DFT results

Li2AgGe [R-3m, No. 166], pressure: 3 GPa by GGA-PBE → lattice parameter a 4.405 Å, cell parameter along the c axis 42.33 Å, mass density 5.446 g/cm3, mean nearest-neighbour distance 2.602 Å, minimum distance from Li to its nearest neighbors 2.595 Å, longest Li–neighbour distance in the first coordination sphere 3.218 Å [lab value: Li2AgGe (R-3m) at ambient pressure: a = 4.442, c = 42.71 Å (150 K, diffraction)]
Fe3In2 [R-3m, No. 166] by vdW-DF-C09 → density of states within about 0.2 eV of the Fermi energy 0.860 states/eV per atom, degree of spin polarisation around EF -48.04 %, maximum local spin moment 2.007 μB
Hf3VSe8, sheet by PW91 (remark: doubtful) → calculated bandgap energy 0.00 eV
germanium(II) fluoride [Pnma, No. 62] by GLLB-SC → electron effective mass 1.00 m_e
SnGeO4 [R-3m] by GGA-PBEsol → calculated bandgap energy 2.01 eV
Ca2CuO2Cl2 [I4/mmm] by MS2 → density of states within about 0.2 eV of the Fermi energy 0.109 states/eV per atom
dilithium tungstate [Fd-3m, No. 227] by GGA-PBEsol → lowest q = 0 optical phonon frequency ν_opt (minus sign if imaginary) 95.20 cm⁻¹
Ta3TiC4 [Pmmm], +1.5% uniaxial strain along [010] by LDA → E_strained − E_unstrained 5.413 meV per atom, longitudinal stress in uniaxial tension (+) or compression (−) 10.80 GPa
CuAlCr2Te6 [R3, No. 146] by HSE → calculated bandgap energy 0.00 eV
zincblende gallium monoarsenide [F-43m, No. 216], keeping the AlAs lattice by GGA-PBE → calculated lowest direct band-gap energy E_dir 0.223 eV [lab value: unstrained GaAs (sphalerite, F-43m): band gap = 1.43 eV (at Γ)]
PbGeTi2O6 [I4mm, No. 107] by GGA-PBE → lattice parameter a 5.356 Å, cell parameter along the c axis 9.751 Å, mass density 5.598 g/cm3, mean nearest-neighbour distance 1.952 Å, minimum distance from Ti to its nearest neighbors 1.715 Å, longest Ti–neighbour distance in the first coordination sphere 1.715 Å
IrPt [Cmmm] by r²SCAN → calculated bandgap energy 0.00 eV
Ga2Al3N2As3 [Cm, No. 8] by PET-OMat-S (machine-learned potential) → ΔEf -0.42 eV per atom
AgInV2O6 [P4/mmm, No. 123], pressure: 16 GPa by GGA-PBE → total magnetic moment per atom 0.01 Bohr magnetons per atom
RuNbO4 [Cmmm, No. 65] by r²SCAN → calculated bandgap energy 0.00 eV
ordered CuIn0.5Ga0.5O2 [P-3m1, No. 164] by PBEsol+U → electron effective mass 0.39 m_e